Computed values

| Crystal | Space group | System | Theory | Result | experiment |
|---|---|---|---|---|---|
| Ag2CdSiTe3Se | P1 | - | r2SCAN+rVV10 | bulk elastic modulus 43 GPa | - |
| NZn3Zr3 | #227 | - | r2SCAN | current spin polarisation (positive for majority spin) 0.00 %; ωp,min over all directions 1.92 eV; ħω_p (largest principal component) 1.92 eV; product of bulk resistivity and electron mean free path 31.6 10⁻¹⁶ Ω m²; ρ0λ along the optimal transport axis 31.6 10⁻¹⁶ Ω m²; ρ0λ along the worst transport axis 31.6 10⁻¹⁶ Ω m² | - |
| AgMg2GaTe4 | I-42m | - | r2SCAN | phononic thermal conductivity κph parallel to the crystallographic a axis at 300 K from the BTE at the r2SCAN level 2.72 W/(m·K); κph(300 K) parallel to b from the Peierls–Boltzmann equation at the r²SCAN level 2.72 W/(m·K); c-axis phonon thermal conductivity κph at T = 300 K (Boltzmann transport equation, r²SCAN meta-GGA) 2.70 W/(m·K); cutoff MFP giving half of the total lattice thermal conductivity at 300 K by the BTE with the r2SCAN meta-GGA 100.5 nm; average lattice thermal conductivity κL at 300 K without isotope scattering (Boltzmann transport equation, r2SCAN) 2.75 W/(m·K); r2SCAN BTE 4ph share of heat-carrying phonon scattering at T = 300 K 22.8 % | - |
| CTh2 | #166 | (10-14)-oriented surface | r2SCAN | surface energy γ 1.0 J m-2 | - |
| Ge4Y3 | #63 | - | r2SCAN | average volume per atom 22 Å³/atom | - |
| melilite-type Ge2MgO7Sr2 | - | - | r2SCAN with independent particles and HSE06's gap, at long wavelengths | static birefringence Δn (IPA) 0.040; long-wavelength refractive index (IPA) 1.68 | - |
| AgPd3 | #65 | - | r2SCAN, from the Fermi surface | mean plasma frequency 6.17 eV | - |
| Ga2S5Sr2 | #61 | - | r2SCAN | average volume per atom 24 Å³/atom | volume 23.40 Å³/atom (diffraction) |
| Ba2La2O5 | #64 | - | r2SCAN | largest eigenvalue of κ_lat (r2SCAN, phonon BTE, T = 300 K) 1.94 W/(m·K) | - |
| NiO4Te | #109 | temperature: 300, mass of: Te, mass: 209.0 | Boltzmann equation in r2SCAN+U, with Te's mass set to 209 | mean relative phonon linewidth at 300 K (BTE, r2SCAN+U, one element's mass changed) 1.11 %; relative coherence contribution to the lattice thermal conductivity at 300 K (BTE, r2SCAN+U, mass of one element modified) 2.10 %; ratio of four-phonon to total scattering for heat-transporting modes at T = 300 K in an r2SCAN+U BTE calculation with the mass of one atomic species altered 3.7 %; mean free path Λ50 at which the normalised cumulative κ_lat reaches 0.5 (r²SCAN+U BTE, one element's mass modified, T = 300 K) 75.5 nm | - |
| ZrSnO4 | Cmmm | - | PBEsol | average volume per atom 12 Å³/atom | - |
| F7V2 | #74 | start: r²SCAN | DFT (r2SCAN) | Eg (r2SCAN starting point of G0W0) 0.55 eV | - |
| CuGe4Hf2 | #63 | (111)-oriented surface | r2SCAN | work function Φ 4.3 eV | - |
| calcite calcium carbonate | #167 | start: r²SCAN | G0W0@r2SCAN | minimum direct band gap Eg (G0W0 on r2SCAN) 9.17 eV; minimum direct gap minus fundamental gap from G0W0 on top of r2SCAN 0.32 eV | - |
| Bi2SrZn | #139 | (102)-oriented surface | r2SCAN | surface energy γ 0.5 J m-2 | - |
| tetragonal silver indium sulfide | - | - | AMSET without the carriers' screening of phonons (r2SCAN's bands fitted to HSE06's, with spin-orbit coupling) | Fröhlich scattering fraction for electrons in the impurity-free crystal at 600 K 93 %; n-type power factor anisotropy at 600 K (AMSET, best-axis peak over worst-axis value at the same doping) 1.0; peak n-type thermoelectric power factor S²σ at 600 K along the most favorable axis, from AMSET 4.4 μW/(cm K²); electrical conductivity at an electron concentration of 10¹⁹ cm⁻³ and 600 K (AMSET) 135 S/cm; μn from AMSET at 600 K and 10¹⁹ electrons/cm³ 84 cm² V⁻¹ s⁻¹ | - |
| In2SeSn | #122 | - | r2SCAN+rVV10 | cutoff MFP giving half of the total lattice thermal conductivity at 300 K by the BTE with the r2SCAN meta-GGA 98.5 nm; r2SCAN BTE 4ph share of heat-carrying phonon scattering at T = 300 K 20.2 % | - |
| Ir2SbSn | #187 | - | r2SCAN+rVV10 | shear modulus G 70 GPa; Young's modulus 186 GPa | - |
| ordered Sn0.5Ge0.5O2 | #82 | - | r2SCAN+rVV10, without spin-orbit coupling, over all directions | CBM effective mass 0.49 m0 | - |
| tetragonal zirconium oxysulfide | #129 | - | the Bethe-Salpeter equation for an X-ray absorption spectrum (on r2SCAN's bands) | BSE absorption cross-section at the first O K-edge peak 2.37 Mb | - |
| chalcopyrite N2NaP | - | - | a thermal average over PBEsol's bands (fitted to HSE06's, with spin-orbit coupling) | n-type conductivity effective mass 0.86 m0 | - |
| CdZnTe2 | I-42d | - | r2SCAN | calculated bandgap 1.4 eV | - |
| AgCoF6 | P-1 | (010) surface | r2SCAN | surface energy γ 0.2 J m-2 | - |
| Cu2O3Sr | #65 | - | r2SCAN+U | heat of formation -1.6 eV per atom | - |